With SOGGA, we obtain for cubic ordered Mg$_{0.75}$Cd$_{0.25}$IrRhAl (P-43m, no. 215) a cell volume per atom of 13.9 Å³ per atom.
Calculations on monoclinic Ca$_2$Co$_3$PdGe$_2$P$_2$ (C2, no. 5) with PET-OMat-S (machine-learned potential) yield a cell volume per atom of 16.0 Å³ per atom.
Calculations on UAsS (I4/mmm) with N12 yield a cell volume per atom of 19.2 Å³ per atom. Measurements on UAsS (P4/nmm) find a volume of 20.41 Å³/atom (diffraction).
With MS-B86bl, we obtain for manganese(II) hydride (I4/mmm, No. 139) (remark: not the ground state) a cell volume per atom of 6.5 Å³ per atom.
With HISS, we obtain for orthorhombic SrCaIrPtSn$_4$ (Amm2, no. 38) (+0.5% biaxial strain in the (001) plane) a cell volume per atom of 23.3 Å³ per atom.
Calculations on monoclinic SnS (stannous sulfide) (P2$_1$/m, no. 11) (-2% biaxial strain in the (001) plane) with r2SCAN+rVV10 yield a cell volume per atom of 23.6 Å³ per atom. Experimentally, unstrained SnS (Pnma) has a volume of 24.31 Å³/atom (diffraction).
Calculations on cubic Pt$_3$Sn (Fm-3m, no. 225) with LDA yield a cell volume per atom of 16.1 Å³ per atom. Experimentally, Pt3Sn (Pm-3m) has a volume of 16.00 Å³/atom (diffraction).
Calculations on tetragonal Sr$_2$ZrPt$_3$Sb$_4$ (P-4m2, no. 115) with CHGNet 0.3.0 (machine-learned potential) (remark: doubtful: it relaxed to a cell whose proportions differ from the given one's by over 8%) yield a cell volume per atom of 24.4 Å³ per atom.
Calculations on tetragonal AgGaTe$_2$ (silver gallium ditelluride) (I4/mcm, no. 140) with r2SCAN yield a cell volume per atom of 26.7 Å³ per atom. As measured, AgGaTe2 (I-42d) has a volume of 29.51 Å³/atom (diffraction).
With PBEsol, we obtain for orthorhombic TiAu$_6$Al$_6$ (Immm, no. 71) a cell volume per atom of 17.1 Å³ per atom.
Calculations on cubic LiZrPdIn (P-43m, no. 215) with MACE-MPA-0 (machine-learned potential) yield a cell volume per atom of 17.8 Å³ per atom.
With r2SCAN+rVV10, we obtain for monoclinic SnPt$_3$S$_8$ (C2/m, no. 12) (+1.2% biaxial strain in the (100) plane) a cell volume per atom of 20.0 Å³ per atom.
Calculations on rhombohedral Si$_4$CSn$_3$ (R3m, no. 160) (at 1 GPa) with PBEsol yield a cell volume per atom of 22.4 Å³ per atom.
Calculations on tetragonal Pb$_3$CdSe$_4$ (I4/mmm, no. 139) (I4mm order) with GFN1-xTB (tight binding) yield a cell volume per atom of 25.8 Å³ per atom.
Calculations on trigonal CoBi$_2$O$_6$ (P-31m, no. 162) with optPBE-vdW yield a cell volume per atom of 13.0 Å³ per atom.
Calculations on tetragonal Co$_4$Cu$_3$ (I4/mmm, no. 139) (-1% uniaxial strain along [100]) with MACE-MPA-0 (machine-learned potential) yield a cell volume per atom of 11.3 Å³ per atom.
With PBEsol, we obtain for trigonal Ba$_3$SrFe$_2$Se$_9$ (P3m1, no. 156) (at 3 GPa) (remark: not the ground state) a cell volume per atom of 25.7 Å³ per atom.
With PBEsol, we obtain for monoclinic In$_3$Ga$_4$P$_6$As (Cm, no. 8) (-2.25% biaxial strain in the (100) plane) a cell volume per atom of 22.0 Å³ per atom.
With PBEsol, we obtain for RuRhCo4 (C2/m) a cell volume per atom of 12.5 Å³ per atom.
With optPBE-vdW, we obtain for cubic Ru$_2$NiAl (Fm-3m, no. 225) (-0.5% biaxial strain in the (001) plane) a cell volume per atom of 13.1 Å³ per atom.
With PBEsol, we obtain for SC16 aluminium arsenide a cell volume per atom of 21.0 Å³ per atom. When AlAs (F-43m) is measured, the volume is 22.67 Å³/atom (diffraction).
With SevenNet-l3i5 (machine-learned potential), we obtain for tetragonal FeCo$_8$ (I4/mmm, no. 139) (-2% uniaxial strain along [110]) a cell volume per atom of 11.0 Å³ per atom.
Calculations on cubic Cs$_2$NaAsF$_6$ (Fm-3m, no. 225) with N12-SX yield a cell volume per atom of 17.7 Å³ per atom.
With r2SCAN, we obtain for monoclinic ordered HgGeSb$_{1.5}$P$_{0.5}$ (C2, no. 5) a cell volume per atom of 29.0 Å³ per atom.
With SevenNet-l3i5+D3(BJ) (machine-learned potential), we obtain for triclinic ordered Sr$_{0.5}$Ca$_{0.5}$Mg$_2$Al$_2$N$_4$ (P1, no. 1) (+2.25% biaxial strain in the (001) plane) a cell volume per atom of 12.5 Å³ per atom.
With r2SCAN, we obtain for orthorhombic Au$_4$MnGa (Cmmm, no. 65) a cell volume per atom of 16.7 Å³ per atom.
With PBEsol, we obtain for MnCoFe2 (P4/mmm) (+0.75% uniaxial strain along [001]) a cell volume per atom of 10.8 Å³ per atom.
Calculations on trigonal CaAt$_2$ (calcium astatide) (P-3m1, no. 164) (+1% biaxial strain in the (0001) plane) with HSE06+D3 yield a cell volume per atom of 45.4 Å³ per atom.
Calculations on monoclinic PtCu (C2, no. 5) (-1.2% biaxial strain in the (100) plane) with PET-OMat-S (machine-learned potential) yield a cell volume per atom of 13.7 Å³ per atom.
Calculations on orthorhombic YAuOSe (Cmme, no. 67) with SevenNet-l3i5 (machine-learned potential) yield a cell volume per atom of 19.2 Å³ per atom.
With CHGNet 0.3.0 (machine-learned potential), we obtain for cubic VRh$_3$ (Pm-3m, no. 221) (+1.6% biaxial strain in the (111) plane) a cell volume per atom of 14.1 Å³ per atom. Measurements on unstrained VRh3 (Pm-3m) find a volume of 13.55 Å³/atom (diffraction).
Calculations on Na3BiSe4 (Cmmm) with PBEsol yield a cell volume per atom of 25.1 Å³ per atom.